DFT results

monoclinic Bi4O4SeTe [C2/m] by PBE → a 13.24 Å, lattice constant b 3.976 Å, unit cell dimension c 7.952 Å, mass per unit volume 9.187 g/cm^3, mean distance to the closest neighbouring atom 2.549 Å, conventional unit cell angle β 107.1 deg
monoclinic ordered Hf0.5Ti0.5WO4 [P2/m] by BLYP (remark: doubtful: it includes the strain energy of another functional's geometry) → ΔEf -2.64 eV per atom
Sr4Fe6O13 [Fmm2] by PBE+U → magnetic moment per atom 0.00 Bohr magnetons per atom
Pt [Fm-3m] by PBE → volume 15.6 Å^3/atom [lab value: volume = 15.08 Å³/atom (diffraction)]
cubic ReO3 [Pm-3m], uniaxial strain ∥ [001]: +2% by MACE-MPA-0 (machine-learned potential) (remark: without LO-TO splitting) → highest optical phonon frequency at Γ 691 cm-1
Fe2Mo [P63/mmc], +2% biaxial strain in the (10-10) plane by PBEsol (remark: doubtful) → unit cell dimension c 7.787 Å, mass per unit volume 9.556 g/cm^3, mean distance to the closest neighbouring atom 2.410 Å, shortest Fe nearest-neighbour distance 2.242 Å, largest Fe–ligand distance in the first coordination shell 2.399 Å, perpendicular strain ε⊥ along the (10-10) normal -1.355 % [lab value: unstrained Fe2Mo (hexagonal Laves, P63/mmc): a = 4.755, c = 7.767 Å]
monoclinic VTiO4 [C2/c] by PBE → a 9.208 Å, lattice constant b 5.857 Å, unit cell dimension c 9.218 Å, mass per unit volume 4.350 g/cm^3, mean distance to the closest neighbouring atom 1.885 Å, conventional unit cell angle β 90.53 deg
hexagonal CrHf [P-6m2] by PBEsol → volume 17.2 Å^3/atom